DFT results

Compound, Symmetry, System, experiment, Functional, Remark, Mean atomic volume [A^3/atom]
Mg2GeSiN4, Pc, -, -, GGA-PBE, -, 11
Al3In2NP4, R3m, -, -, GGA-PBEsol, -, 20
BaMn2As2, I4/mmm, +2% biaxial strain in the (110) plane, -, SevenNet-0 (machine-learned potential), -, 22
MoTe4Ti, P-6m2, "(0001) biaxial strain, ε = +1.5%", -, rev-vdW-DF2, -, 27
BiCl12Cs4Ta, R-3m, -, -, PET-MAD-S 1.6+D3(BJ) (machine-learned potential), -, 31
2H-BaMnO3, P63/mmc, "(10-10) biaxial strain, ε = -1%", unstrained BaMnO3 (P63/mmc): volume 13.54 Å³/atom (diffraction), SevenNet-0 (machine-learned potential), not the ground state, 14
MgCdGe2O6, R3, -, -, GGA-PBE, -, 11
Si7Sn5, P3m1, -, -, MACE-MPA-0 (machine-learned potential), -, 26
TaVMoO8, Cm, at 5 GPa, -, MACE-MPA-0 (machine-learned potential), -, 13
O3ScTi, R-3c, -, -, MACE-MPA-0 (machine-learned potential), -, 11
ZrTi4N5, Immm, -, -, GGA-PBE, -, 10
L12 Fe3Ga, -, under uniaxial strain of -1.6% in the [001] direction, unstrained Fe3Ga (Pm-3m): volume 12.67 Å³/atom (diffraction), PET-OMat-S (machine-learned potential), -, 12
Ge3Si5Ta2W2, Pm, under uniaxial strain of +1.2% in the [001] direction, -, GGA-PBEsol, -, 15
Co3Cu3Pt2, P-4m2, under uniaxial strain of +0.75% in the [001] direction, -, EAM (force field), -, 12
GaInN2, P-4m2, -, -, GGA-PBE, -, 14
PtSrZn, Ima2, "(001) biaxial strain, ε = -0.8%", -, SevenNet-l3i5 (machine-learned potential), -, 22